Simulation summary

B1 CaSe, at 6 GPa | WC+SOC | calculated minimum direct band gap 2.529 eV [measured: CaSe (NaCl type, Fm-3m) at ambient pressure: smallest direct gap = 4.9 eV (single crystal, 2 K, direct gap at X point)]
LiPO₃ (R-3c) | HSE06@PBE | calculated minimum direct band gap 6.251 eV
cubic CaF₂, +2% biaxial strain in the (111) plane | HSE06@PBE | calculated minimum direct band gap 9.633 eV [measured: unstrained CaF2 (Fm-3m): smallest direct gap = 12.1 eV (far-UV reflectance)]
Li3Sb (Fm-3m), +1.6% uniaxial strain along [110], other dimensions held | PBE0@PBE | calculated minimum direct band gap 3.608 eV [measured: Li3Sb (Fm-3m): smallest direct gap = 3.1 eV (film, optical)]
GaAl₂N₃ (P3m1) | GW (G0W0 from PBE) | calculated minimum direct band gap 4.420 eV [measured: GaAl2N3 (alloy, P63mc): band gap = 4.87 eV (film, optical transmittance and reflectance)]
antifluorite Rb₂S, at 2 GPa | hybrid DFT (HSE06) | calculated minimum direct band gap 3.833 eV
zinc-blende InP (F-43m), +2% uniaxial strain along [111], other dimensions held | hybrid DFT (HSE06) | calculated minimum direct band gap 1.152 eV [measured: unstrained InP (F-43m): band gap = 1.42 eV]
β-cristobalite SiO₂ (I-42d), +0.75% biaxial strain in the (001) plane | DFT (PBE) | calculated minimum direct band gap 5.891 eV [measured: unstrained SiO2 (P42/mnm): optical gap = 8.75 eV (single crystal, 290 K, optical absorption threshold)]
wurtzite ZnSe (P6₃mc) | PBE+D3 | calculated minimum direct band gap 1.273 eV [measured: band gap = 2.8 eV (wurtzite, 0 K, direct)]
ordered Hg₀.₅Zn₀.₅S₀.₅Te₀.₅ (R3m) | r2SCAN+D3(BJ) (remark: doubtful: the gap is so narrow that the bands may be crossed or inverted) | calculated minimum direct band gap 0.072 eV
CuGaSe₂ (R-3m) | DFT (r2SCAN) | calculated minimum direct band gap 0.834 eV [measured: CuGaSe2 (chalcopyrite, I-42d): band gap = 1.68 eV (300 K)]
ordered In₀.₅Al₀.₅N (P3m1), -2.4% biaxial strain in the (10-10) plane | DFT (PBEsol) | calculated minimum direct band gap 1.024 eV [measured: In0.5Al0.5N (alloy, wurtzite, P63mc): optical gap = 2.56 eV (film, sputtered on sapphire, degenerate n-type 10^20-10^21 cm-3, Burstein-Moss shifted)]
AlB₂P₃ (I-4m2) | DFT (PBE) | calculated minimum direct band gap 0.760 eV
2H-SnS2 (P-3m1), -0.75% uniaxial strain along [1-100] | HSE06@PBE | calculated minimum direct band gap 2.650 eV [measured: unstrained SnS2 (CdI2 type (C6), P-3m1): smallest direct gap = 2.88 eV (direct transition, optical absorption)]
ordered Ge₀.₂₅Si₀.₇₅ (P3m1), +0.8% biaxial strain in the (0001) plane | hybrid DFT (HSE06) | calculated minimum direct band gap 1.302 eV
ScAlN2 (P4/mmm), +3.6% uniaxial strain along [110], other dimensions held | B3LYP | calculated minimum direct band gap 2.342 eV
fluorite-type SrF₂ | HSE06+D3(BJ) | calculated minimum direct band gap 9.236 eV
zinc-blende AlP (F-43m), +1% uniaxial strain along [111] | LAK | calculated minimum direct band gap 4.291 eV [measured: unstrained AlP (zincblende, F-43m): smallest direct gap = 3.62 eV (298 K)]
ordered Sc₀.₅In₀.₅N (P-4m2) | mBJ | calculated minimum direct band gap 2.966 eV
AlBAs₂ (P-4m2), at 4 GPa | GW (G0W0 from PBE) | calculated minimum direct band gap 1.250 eV
zinc-blende GaP (F-43m), +1% biaxial strain in the (001) plane, other dimensions held | DFT (PBEsol) | calculated minimum direct band gap 1.598 eV [measured: unstrained GaP (F-43m): smallest direct gap = 2.78 eV (298 K, at zone centre)]
CuGaS₂ (R-3m) | DFT (PBEsol) | calculated minimum direct band gap 1.389 eV [measured: CuGaS2 (chalcopyrite, I-42d): band gap = 2.38 eV (298 K)]
CsO₃Cl (R3m), on the lattice of RbO3Cl | DFT (r2SCAN) | calculated minimum direct band gap 5.575 eV
ordered Sc₀.₂₅In₀.₇₅N (P3m1) | hybrid DFT (HSE06) | calculated minimum direct band gap 1.596 eV